Calculated properties

1. rhombohedral NH4SiBr3 in R3c, rhombohedral: r²SCAN+rVV10 volume per atom 18.9 A^3/atom
2. orthorhombic ZrCrB4 in Cmmm, orthorhombic: r²SCAN volume per atom 9.1 A^3/atom
3. tetragonal LiCuFeF6 in P42nm, tetragonal: r²SCAN volume per atom 11.0 A^3/atom
4. monoclinic KBaMnFeS4 in C2, monoclinic: r²SCAN volume per atom 24.9 A^3/atom
5. orthorhombic ScMgPt in Fddd, orthorhombic: PBE volume per atom 20.0 A^3/atom
6. LiLu3Au2In3 in P-62m: r²SCAN volume per atom 21.3 A^3/atom
7. CsRbAt2 in P4/mmm: r²SCAN volume per atom 49.8 A^3/atom
8. tetragonal Ni2CrF6 in P42/mnm, tetragonal: r²SCAN+U volume per atom 11.6 A^3/atom
9. orthorhombic Mn3TiO2N2 in Pmn21, orthorhombic: r²SCAN+rVV10 volume per atom 12.4 A^3/atom
10. hexagonal ThPdGe in P63mc, hexagonal: r²SCAN volume per atom 21.7 A^3/atom
11. Be11CP6 in R3: r²SCAN volume per atom 11.9 A^3/atom
12. cubic CaTiF6 in Fm-3m, cubic: PBE volume per atom 18.0 A^3/atom [measured: CaTiF6 (R-3m): volume = 16.99 Å³/atom (diffraction)]
13. trigonal CsRu(PO4)2 in P-3, trigonal: r²SCAN volume per atom 15.5 A^3/atom
14. tetragonal Y2MgGa2 in P4/mbm, tetragonal: r²SCAN volume per atom 23.3 A^3/atom
15. LaBi in Fm-3m: r²SCAN+rVV10 volume per atom 36.4 A^3/atom
16. YCrO4 in I41/amd: r²SCAN volume per atom 13.2 A^3/atom [measured: volume = 13.17 Å³/atom (diffraction)]